DFT results

Within DFT-r2SCAN, cubic Ge1 O6 Sr2 Zr1 in Fm-3m is found to have a V/N of 12 A^3/atom. orthorhombic Ag3 Cd1 in Pnnm ((100) in-plane biaxial strain of -1%) was studied in PET-OMat-S (machine-learned potential), where its V/N equals 18 A^3/atom. Within PET-MAD-S 1.6 (machine-learned potential), Ge5SiN8 in I-4 (+1.2% biaxial strain in the (001) plane) is found to have a V/N of 11 A^3/atom. cubic Al7 Ni3 in Im-3m was studied in MACE-MPA-0 (machine-learned potential), where its V/N equals 15 A^3/atom. Measurements on Cu2O (Pn-3m) find a volume of 12.97 Å³/atom (diffraction). Cu2O in Pn-3m was studied in DFT-PBE, where its V/N equals 13 A^3/atom. Within DFT-PBEsol, tetragonal Cl1 I1 In1 Na1 in P4/mmm is found to have a V/N of 33 A^3/atom. orthorhombic Al1 O6 Pb2 Ta1 in Pmm2 was studied in DFT-PBEsol, where its V/N equals 12 A^3/atom. monoclinic Hf3 Si8 Zr1 in Cm was studied in DFT-PBEsol, where its V/N equals 16 A^3/atom. Measurements on unstrained AuCd (Pm-3m) find a volume of 18.30 Å³/atom (diffraction). Within DFT-PBEsol, B2 AuCd ((001) in-plane biaxial strain of +0.8%) is found to have a V/N of 18 A^3/atom. Within DFT-PBE, trigonal Mg1 O2 Zn1 in P3m1 is found to have a V/N of 12 A^3/atom. trigonal Hf1 S1 Te1 in P3m1 was studied in rev-vdW-DF2, where its V/N equals 26 A^3/atom. Measurements on FeAs (Pnma) find a volume of 13.81 Å³/atom (diffraction). Within PET-OMat-S (machine-learned potential), FeAs in P63/mmc is found to have a V/N of 14 A^3/atom. trigonal Al2 As1 P1 in P3m1 was studied in SevenNet-0 (machine-learned potential), where its V/N equals 22 A^3/atom. Within PET-OMat-S+D3(BJ) (machine-learned potential), monoclinic Hf1 O8 Ti1 Zr2 in Cm ((010) in-plane biaxial strain of -0.75%) is found to have a V/N of 13 A^3/atom. Within EAM (force field), cubic Co1 Ni1 W2 in Fm-3m (pressurized to 6 GPa) is found to have a V/N of 13 A^3/atom. tetragonal C2 Fe1 Mg2 Ni4 Rh1 in I4/mmm was studied in PET-OMat-S (machine-learned potential), where its V/N equals 11 A^3/atom.